DFT results

compound	symmetry	observed	theory	remark	result
monoclinic lead chromate	-	band gap 2.3 eV (monazite, monoclinic P21/n, optical absorption)	HSEsol	-	calculated minimum direct band gap 2.95 eV
2H-SnS2	P-3m1	band gap 2.28 eV (single crystal, p-type, halogen-free vapor transport, 5% excess sulfur)	r2SCANh	-	calculated band gap Eg 2.49 eV
niobium iron antimonide (NbFeSb)	F-43m, cubic	-	DFT-PBE	-	incompressibility 167 GPa
nickel niobate (NiNb2O6)	Pbcn, orthorhombic	-	revPBE+D3	D3 may have made this false	spin moment per Ni atom 1.54 μ_B